First-principles data

Ta4Ge3C [P-43m] was studied in RPBE, where its volume equals 21.9 Å³ per atom.
AgInBi [Imm2] (under uniaxial strain of +2% in the [010] direction) was studied in PBE, where its density of states within about 0.2 eV of the Fermi level equals 0.423 states/eV per atom and its mean Fermi velocity equals 9.564 10⁵ m/s.
Within MACE-MPA-0 (machine-learned potential), W2MoCrC4 [Pmm2] (-0.5% (001) biaxial strain) is found to have an energy relative to the unstrained cell of 1.199 meV/atom and a mean in-plane stress, positive in tension of -3.900 GPa.
Ga4PAs3 [P-43m] (constrained to the In4PAs3 lattice) was studied in HSE06+D3(BJ), where its computed smallest direct gap equals 0.153 eV. Experiment gives Ga4PAs3 (alloy, F-43m) a band gap of 1.72 eV (film, photoluminescence).